Computed values

Formula	Symmetry	Case	Method	Remark	Result	measured
HfVRe	Imma	-	PET-OMAD-S (machine-learned potential)	-	volume 16.3 Å³ per atom	-
VHfO4	I-4m2	-	GGA-PBEsol	-	highest spin magnetic moment among all atomic sites 0.993 Bohr magnetons	-
Mo2P2O	R-3m	-	GGA-PBEsol	-	mean density of states in a window of roughly ±0.4 eV centred on EF 0.600 states/eV per atom	-
anatase hafnium dioxide	-	-	GGA-PBE	doubtful	volume 14.1 Å³ per atom	HfO2 (P21/c): volume 11.53 Å³/atom (diffraction)
MoSeTe	-	freestanding sheet, bilayer, 0° twist, Te atop Mo	HSE06	-	calculated band gap 1.12 eV	-
AuAg	P4/mmm	(1+1) SL	LDA	-	product of resistivity and electron mean free path along the c direction 9.887 10⁻¹⁶ Ω m²	-
TiPtSiGe	P21	2 + 2 superlattice	GGA-PBEsol	-	calculated band gap 0.00 eV	-
Cu3Pt2Co	P3m1	-	EAM (force field)	-	volume 12.4 Å³ per atom	-
ScAlB2N4	P3m1	1 + 1 superlattice	LDA	-	direction-averaged hole mass mh (harmonic mean) 0.776 m_0	-
rock-salt NaCl	Fm-3m	-	LDA	-	direction-averaged hole mass mh (harmonic mean) 1.185 m_0	-
In2GaAlSb2As2	Pm	1 + 1 superlattice	PET-OMat-S (machine-learned potential)	-	volume 29.9 Å³ per atom	-
SnCoCu2	Cmcm	-	LDA	-	mean density of states in a window of roughly ±0.4 eV centred on EF 0.661 states/eV per atom; spin polarization around the Fermi energy -11.70 %	-